With r2SCAN, we obtain for GdCu2Ge2 (1 0 0) in I4/mmm (4.0 Å thin film) a magnetic moment per atom of 1.4 μB per atom. With HSE12s, we obtain for PuCl3 in P6_3/m a magnetic moment per atom of 1.2 μB per atom. Calculations on Ru4IrRh3Co6 in Pm with r2SCAN yield a magnetic moment per atom of 0.9 μB per atom. With PBEsol, we obtain for Fe2AlB2 in Cmmm a magnetic moment per atom of 0.5 μB per atom. As measured, it has a saturation moment per atom of 0.5 μB (orthorhombic AlFe2B2 type, powder, SQUID magnetometry). Calculations on HfFe5 in F-43m with PBEsol+SOC yield a magnetic moment per atom of 1.8 μB per atom. With HSE06, we obtain for CuNi2GeO6 in R3 (remark: doubtful) a magnetic moment per atom of 0.3 μB per atom. With vdW-DF-cx, we obtain for the (110) surface of MnPtCuAl in F-43m (4.2 Å film) a magnetic moment per atom of 1.1 μB per atom. Calculations on Ta2RuCo3Ni2 in Cmmm with r2SCAN+rVV10 yield a magnetic moment per atom of 0.3 μB per atom. With PBEsol+SOC, we obtain for InCrS3 in Cmc21 a magnetic moment per atom of 0.6 μB per atom. Calculations on CoCrAs2 in Pmn2_1 with PBEsol yield a magnetic moment per atom of 0.5 μB per atom. With PBEsol+SOC, we obtain for Na2CrF4 in P2_1/c a magnetic moment per atom of 0.6 μB per atom. With HSE06, we obtain for the (110) surface of Hf2FeCu in Fm-3m (8.9 Å film) a magnetic moment per atom of 0.0 μB per atom. Calculations on a film with its surfaces parallel to the (0001) planes of Co2Se3 (around 10 angstroms thick, outermost cobalt swapped out for manganese) with PBEsol yield a magnetic moment per atom of 0.3 μB per atom. With r2SCAN, we obtain for BaYCo4P4 (1 0 1) in P4/mmm (3.5 Å thin film) (remark: doubtful) a magnetic moment per atom of 0.4 μB per atom. Calculations on a sheet of V2Sn2S5Se3 in Cm (1 layer) with r2SCAN+D3(BJ) yield a magnetic moment per atom of 0.2 μB per atom. With PBEsol, we obtain for Ni (1 1 1) (8.0 Å thin film) a magnetic moment per atom of 0.7 μB per atom.